First-principles data

| Compound | Symmetry | System | Theory | Remark | Result | experimental value |
|---|---|---|---|---|---|---|
| Nb4C3 | C2/m | - | r2SCAN meta-GGA | - | electron-phonon coupling constant λ 0.541; mean free path le of conduction electrons at 300 K 5.577 nm | - |
| VPbO2 | R-3m, #166 | uniaxial strain ε = +1% along [1-100] | r2SCAN meta-GGA | - | atomic volume 14.4 Å3/atom | - |
| CsSnS3 | P-1, #2 | - | DFT (PBEsol) | - | orientationally averaged electronic relative permittivity εr,∞ 5.003; n∞ (orientational average) 2.237 | - |
| VMo3 | Fm-3m, #225 | - | PET-OMAD-S (machine-learned potential) | - | compression modulus 240 GPa | - |
| Mg2Hg2Se3Te | P3m1 | +2% biaxial strain in the (0001) plane, other dimensions held | AM05 | - | computed band gap 0.00 eV | - |
| AlRu | P4/mmm, #123 | - | PET-OMAD-S (machine-learned potential) | - | atomic volume 13.2 Å3/atom | AlRu (Pm-3m): volume = 13.39 Å³/atom (diffraction) |
| Ti4WCu3 | P4/mmm, #123 | at the lattice parameters of Ti4WZn3 | HSE06 hybrid DFT | - | computed band gap 0.00 eV | - |
| NO2 | P-1, #2 | under 8 GPa | DFT-LDA | without LO-TO splitting | top zone-centre optical mode 1795 cm⁻¹ | NO2 (Im-3) at ambient pressure: highest zone-centre phonon = 1724 cm⁻¹ (Raman) |